optB88-vdW predicts that CdGePCl [P3m1] has a density of states within about 0.2 eV of the Fermi level of 0.242 states/eV per atom.

PBE+D3(BJ) predicts that luzonite-type In<sub>3</sub>GaAs<sub>4</sub> [P-43m] has a computed band gap of 0.00 eV. In the lab, In0.75Ga0.25As (alloy, F-43m) shows a band gap of 0.57 eV (12 K, band-to-band photoluminescence peak).

DFT-PBEsol predicts that tetragonal Ag<sub>6</sub>InSn [P4/mmm] has a volume of 18.0 Å³/atom.

rSCAN gives pyrite-type CdSe<sub>2</sub> [Pa-3] a formation energy of -0.45 eV/atom.

LDA+U gives monoclinic KNaH<sub>2</sub>Te<sub>2</sub> [Pm] a hole mass (harmonic mean over directions) of 0.578 m_e.

DFT-PBEsol gives FeCu3 [P4/mmm] (-1.2% biaxial strain in the (001) plane) a density of states within about 0.4 eV of the Fermi level of 0.988 states/eV per atom, a largest spin moment on one atom of 2.651 μB, an energy relative to the unstrained cell of 1.491 meV/atom and a mean in-plane stress, positive in tension of -2.190 GPa.

DFT-PBE predicts that cubic CaTiFe<sub>4</sub> [F-43m] (on the lattice of CaZrFe4) (remark: doubtful) has a density of states within about 0.2 eV of the Fermi level of 0.751 states/eV per atom, a spin polarisation near the Fermi level of 23.94 % and a largest spin moment on one atom of 1.910 μB.

DFT-r2SCAN gives hexagonal cadmium telluride [P6<sub>4</sub>22] a computed smallest direct gap of 0.545 eV. When CdTe (F-43m) is measured, the band gap is 1.44 eV.

MACE-MPA-0 (machine-learned potential) gives orthorhombic KScHf<sub>2</sub>O<sub>6</sub> [Amm2] a shear modulus (Hill average) of 64.11 GPa, a Young's modulus (Hill average) of 165.7 GPa, a Poisson's ratio (Hill average) of 0.293, a longitudinal speed of sound in a polycrystal of 5.873 km/s, a transverse speed of sound in a polycrystal of 3.180 km/s and an elastic Debye temperature of 437.7 K.

MACE-MPA-0 (machine-learned potential) gives rhombohedral Al2 Ga1 In1 O6 [R3, No. 146] (biaxial ε∥ = -1.2%, (10-10) plane) a volume of 9.9 Å³/atom.

EAM (force field) predicts that B2 MgPd (+1% uniaxial strain along [001]) has a lowest optical phonon at the zone centre (negative if imaginary) of 277.1 cm⁻¹.

DFT (LDA) predicts that rhombohedral BeMg<sub>3</sub>Hg<sub>3</sub>S<sub>7</sub> [R3m] (+1.5% biaxial strain in the (0001) plane) has a strain normal to the (0001) plane of -1.313 %.

HSE06@PBE gives trigonal silicon carbide [P3m1] (+1.12% shear strain between [0001] and [1-100]) a computed band gap of 2.61 eV. As measured, unstrained SiC (phase not stated) has a band gap of 3.3 eV.

MACE-MPA-0 (machine-learned potential) predicts that hexagonal HfCo<sub>3</sub>C<sub>2</sub> [P6/mmm] has a volume of 9.5 Å³/atom.

DFT-PBEsol predicts that orthorhombic InCuO [Cmme] has a lattice constant a of 5.938 Å, a density of 6.453 g/cm³ and a mean distance to the nearest neighbour of 1.997 Å.

DFT (LDA) predicts that PbZrO2Se [P4/mmm] (at 5 GPa) has a volume of 17.3 Å³/atom.